DFT results

## rhombohedral SnSi4C5 (space group #160)
GGA-PBEsol results
lattice constant a: 3.173 Å
unit-cell edge length c: 39.21 Å
mass density: 4.241 g/cm^3
average nearest-neighbor distance ⟨dNN⟩: 1.902 Å

## rhombohedral Tb2Co14Ga3 (space group #160)
GGA-PBE results
ΔHf: -0.20 eV per atom

## trigonal CdZnSeTe (space group #156), under biaxial strain of +1% in the (0001) plane
GGA-PBEsol results
lowest Γ-point phonon frequency excluding acoustic modes (imaginary reported as negative): 34.30 cm^-1

## trigonal Zn6S5Se (space group #156)
PET-OMat-S (machine-learned potential) results
average volume per atom: 20.8 Å3/atom

## alpha-GeTe (space group R3m), +3% biaxial strain in the (0001) plane, other dimensions held
WC results
remark: without LO-TO splitting
highest phonon wavenumber at q = 0 (without LO–TO splitting): 110 cm^-1
experiment: unstrained GeTe (rhombohedral, R3m): highest zone-centre phonon = 122 cm⁻¹ (A1 mode, Raman)

## berlinite (aluminum phosphate), +1.5% [11-20] uniaxial strain
LDA results
energy relative to the unstrained structure: 0.450 meV/atom
uniaxial stress (+ tensile, − compressive): 0.770 GPa

## Mn2OS (space group P-6m2), at 10 GPa
r²SCAN results
density of electronic states g(E) within roughly 0.2 eV on either side of the Fermi level: 0.542 states/eV per atom
spin polarization near the Fermi level: -7.11 %
maximum local spin moment: 2.953 Bohr magnetons

## trigonal InAl7N8 (space group #156), lattice fixed to that of GaAl7N8
GGA-PBEsol results
average nearest-neighbor distance ⟨dNN⟩: 1.878 Å
average of the 4 shortest interatomic distances from the In site: 2.062 Å

## WSeS (space group P-6m2)
rev-vdW-DF2 results
average volume per atom: 19.5 Å3/atom

## tetragonal InAlP2 (space group #115), -0.5% [001] uniaxial strain
GGA-PBEsol results
lattice constant a: 4.015 Å
unit-cell edge length c: 5.636 Å
mass density: 3.724 g/cm^3
average nearest-neighbor distance ⟨dNN⟩: 2.419 Å
shortest Al–neighbor distance in the first coordination shell: 2.384 Å
longest Al bond length in the first coordination shell: 2.384 Å

## rhombohedral indium phosphide (space group #166)
PET-OMat-S (machine-learned potential) results
average volume per atom: 26.6 Å3/atom
experiment: InP (F-43m): volume = 25.03 Å³/atom (diffraction)

## tetragonal Si5C3Ge2 (space group #119), +2.4% [001] uniaxial strain
r²SCAN results
density of electronic states g(E) within roughly 0.2 eV on either side of the Fermi level: 0.215 states/eV per atom